- PbF2 (space group Fm-3m, cubic): GW (G0W0@PBE) computed E_gap 6.45 eV; vs experimental value: band gap 5.0 eV (CaF2 type, approximate)
- MnSe (space group R-3m, rhombohedral): HSE06 computed E_gap 2.52 eV; vs experimental value: MnSe (NaCl type, Fm-3m): band gap 2.5 eV
- beta-Si3N4 (space group P63/m, hexagonal), biaxially strained by -2% in the (10-10) plane: PBEsol computed E_gap 4.36 eV; vs experimental value: unstrained Si3N4 (amorphous): band gap 5.0 eV (stoichiometric)
- SnPbGe2Si16 (space group Pm), +4.5% biaxial strain in the (001) plane: LDA computed E_gap 0.00 eV
- GaP: PBEsol0 computed E_gap 2.85 eV; vs experimental value: band gap 2.26 eV (300 K)
- WMoSe4, sheet, on the lattice of WMoS4: LDA computed E_gap 1.35 eV
- hübnerite (WMnO4), biaxially strained by +4.5% in the (100) plane: PBEsol (remark: doubtful) computed E_gap 0.67 eV
- Rb4HCl3 (space group P4/mmm): PBEsol computed E_gap 3.12 eV
- MoWS2Se2 (space group P-6m2, hexagonal), (0001)-plane biaxial strain: +1%, cell clamped out of plane: PBEsol+D3(BJ)-ATM computed E_gap 0.66 eV; vs experimental value: MoWS2Se2 (alloy, P63/mmc): optical gap 1.74 eV (nanostructure, UV-Vis absorbance)
- CdSb (space group Fm-3m, cubic): r2SCAN computed E_gap 0.00 eV; vs experimental value: CdSb (Pbca): band gap 0.45 eV (300 K, quoted from Ermanis and Miller)
- SnSi3 (space group P2/m, monoclinic): HSE06@PBE computed E_gap 0.68 eV
- TiZrSr2O6 (space group Amm2, orthorhombic): PBE computed E_gap 2.84 eV
- GaIn7P6As2 (space group Pm, monoclinic): HSE06@PBE computed E_gap 1.30 eV
- Cu3MgO4 (space group P-43m, cubic), 12 GPa: PBEsol computed E_gap 0.00 eV
- WMoO6 (space group Amm2), at 4.5 GPa: HSE06@PBE computed E_gap 2.92 eV
- high quartz (SiO2), biaxially strained by +2% in the (0001) plane: HSE06@PBE computed E_gap 7.30 eV; vs experimental value: unstrained SiO2 (quartz, P3121): band gap 9.0 eV (approximate)